DFT results

- Mn2FeGeC (space group C2/m): r²SCAN largest spin moment within a sphere 2.95 μB
- TaV2Ga (space group P4/mmm): r²SCAN largest spin moment within a sphere 1.59 μB
- hexavanadium tridecaoxide (V6O13) (space group Fmmm, No. 69): r2SCAN+U largest spin moment within a sphere 0.81 μB
- Sc2FeAgC (space group P4/mmm, No. 123): r²SCAN largest spin moment within a sphere 1.97 μB
- CoNb3S6 (space group P6322, No. 182): r²SCAN largest spin moment within a sphere 2.09 μB, best other order less best altermagnet -25 meV per magnetic atom; vs experiment: ordered moment 1.96 μB (single crystal, for Co, single-crystal neutron diffraction)
- CrSbF4 (space group Pmn21, No. 31): r2SCAN+U largest spin moment within a sphere 2.75 μB, best other order less best altermagnet -30 meV per magnetic atom
- NbCoP (space group P21/m, No. 11): r²SCAN largest spin moment within a sphere 0.55 μB
- RuSbO4 (space group P21/c): r²SCAN largest spin moment within a sphere 0.57 μB, best other order less best altermagnet -1.4 meV per magnetic atom
- Mg2VRh5B2 (space group P4/mbm, No. 127): r²SCAN largest spin moment within a sphere 0.66 μB, best other order less best altermagnet -0.6 meV per magnetic atom
- Fr2NbBr5Cl (space group I4mm, No. 107): r2SCAN+rVV10 largest spin moment within a sphere 0.62 μB
- MnFe2Cl8 (space group C2/m, No. 12): r2SCAN+U+rVV10 largest spin moment within a sphere 4.45 μB
- RbFeCl3 (space group C2/c, No. 15): r2SCAN+U largest spin moment within a sphere 3.60 μB, best other order less best altermagnet -1.0 meV per magnetic atom; vs experiment: RbFeCl3 (P63/mmc): ordered moment 2 μB (for Fe, 1.6 K, neutron powder diffraction)
- CrFe3P4 (space group Pm): r²SCAN largest spin moment within a sphere 1.47 μB
- YbNiAl2 (space group Cmcm, No. 63): r²SCAN largest spin moment within a sphere 0.29 μB
- Mo2FeNi6 (space group C2/m, No. 12): r²SCAN largest spin moment within a sphere 2.47 μB
- Mo2Cr (space group Cmcm): r²SCAN largest spin moment within a sphere 1.24 μB
- Zr7Co2Se2 (space group Imm2, No. 44): r²SCAN largest spin moment within a sphere 0.40 μB
- CeRhSb (space group Pnma): r²SCAN largest spin moment within a sphere 0.85 μB, best other order less best altermagnet -6.5 meV per magnetic atom
- Sc3FeSn3 (space group C2/m, No. 12): r²SCAN largest spin moment within a sphere 2.53 μB
- La2Co2Ga2N (space group C2/m, No. 12): r²SCAN largest spin moment within a sphere 1.26 μB
- LiTlNpS3 (space group Cmcm, No. 63): r²SCAN largest spin moment within a sphere 2.94 μB, best other order less best altermagnet -1.3 meV per magnetic atom
- CaCrP2O7 (space group P-1, No. 2): r2SCAN+U largest spin moment within a sphere 3.10 μB
- Cr2Pd9Zn (space group P4/mmm, No. 123): r²SCAN largest spin moment within a sphere 3.39 μB
- HfTiCo2Ir2Ga2 (space group P-4m2): r²SCAN largest spin moment within a sphere 1.47 μB, mean spin splitting in the top 1 eV of filled states 0.053 eV, mean spin splitting in the bottom 1 eV of empty states 0.12 eV, best other order less best altermagnet 2.7 meV per magnetic atom